First-principles data

rev-vdW-DF2 run on MoVTeSSe2 in P3m1, 1 + 1 superlattice finished: net moment = 0.1 μB/atom
LDA (VWN) run on orthorhombic FeMnPdNi intermetallic in Pmmm, orthorhombic finished: net moment = 1.6 μB/atom
GGA-PBE run on Fe2CoPt3NiRh in Pmm2, 1 + 1 superlattice finished: net moment = 1.3 μB/atom
LAK run on monoclinic Mn2Fe2Pt2CoNi in Pm, monoclinic, 1/1 SL finished: net moment = 2.0 μB/atom
LDA run on orthorhombic CoRhNi2Cu2 intermetallic in Pmm2, orthorhombic, 1/1 SL finished: net moment = 0.5 μB/atom
GGA-PBE run on Sr2MnWO6 in Fm-3m finished: net moment = 0.3 μB/atom
GGA-PBEsol run on hexagonal Co3SiGe in P-6m2, hexagonal, 3/3 SL finished: net moment = 0.3 μB/atom
LDA run on WVS2Te2 in P3m1 finished: net moment = 0.1 μB/atom
GGA-PBEsol run on tetragonal Mo2Co3Pt3 intermetallic in P-4m2, tetragonal finished: net moment = 0.3 μB/atom
GGA-PBE run on tetragonal TiCo2Al intermetallic in P4/mmm, tetragonal finished: net moment = 0.2 μB/atom; vs expt.: TiCo2Al (Fm-3m): saturation moment per atom = 0.1875 μB (5 K, SQUID magnetometry)
GGA-PBE run on trigonal GdScO3 (gadolinium scandium oxide) in P-3m1, trigonal, 2/2 SL finished: net moment = 1.4 μB/atom
LDA run on tetragonal TaTiCo4Al2 intermetallic in P4/mmm, tetragonal, 1/1 SL (remark: doubtful) finished: net moment = 0.0 μB/atom